With DFT-r2SCAN, we obtain for the random-alloy phase of Bi0.25Y0.75VO4 (#141) a mean atomic volume of 13.6 Å^3/atom.
With DFT-r2SCAN, we obtain for the random-alloy phase of Nb0.75Ta2.25B2 (#127) a mean atomic volume of 12.6 Å^3/atom.
Calculations on a random alloy of Pb0.257Ge0.743Te (Fm-3m) with r²SCAN+rVV10 (remark: The cell didn't keep the structure that is given, since the atoms of one kind of site moved 0.17 Å together, so its values are those of a distorted form) yield a mean atomic volume of 29.5 Å^3/atom.
Calculations on the random-alloy phase of As0.25Ga1.75O3 (#12) with DFT-r2SCAN yield a mean atomic volume of 10.9 Å^3/atom.
Calculations on the random-alloy phase of Cr0.25W0.75 (#229) with DFT-r2SCAN yield a mean atomic volume of 15.1 Å^3/atom.
With DFT-r2SCAN, we obtain for the random-alloy phase of Mg0.25Ti0.75B2 (#191) a mean atomic volume of 8.7 Å^3/atom.
With r²SCAN+rVV10, we obtain for hexagonal AuBaP (#194) a mean atomic volume of 25.4 Å^3/atom.
Calculations on Rh3In2S2 (R-3m) with DFT-r2SCAN yield a mean atomic volume of 17.8 Å^3/atom.
Calculations on the random-alloy phase of Ni1.5Co0.5MnGa (#225) with DFT-r2SCAN yield a mean atomic volume of 12.0 Å^3/atom.
With DFT-r2SCAN, we obtain for the random-alloy phase of AlAs0.508P0.492 (#216) a mean atomic volume of 21.7 Å^3/atom.
Calculations on the random-alloy phase of Mo1.5Nb1.5B2 (#127) with DFT-r2SCAN yield a mean atomic volume of 12.0 Å^3/atom.
Calculations on tetragonal ZnAs2 (#96) with DFT-r2SCAN yield a mean atomic volume of 23.3 Å^3/atom. When ZnAs2 (P21/c) is measured, the volume is 23.29 Å³/atom (diffraction).
With r²SCAN+rVV10, we obtain for the random-alloy phase of GaAs0.622Sb0.378 (#216) a mean atomic volume of 24.6 Å^3/atom.
Calculations on PtVTe4 (C2/m) with r²SCAN+rVV10 yield a mean atomic volume of 26.9 Å^3/atom.
With r²SCAN+rVV10, we obtain for the random-alloy phase of Cu2Ge0.467Sn0.533Te3 (#44) a mean atomic volume of 27.3 Å^3/atom.
With r²SCAN+rVV10, we obtain for monoclinic Tl2SeO3 (#12) a mean atomic volume of 20.2 Å^3/atom.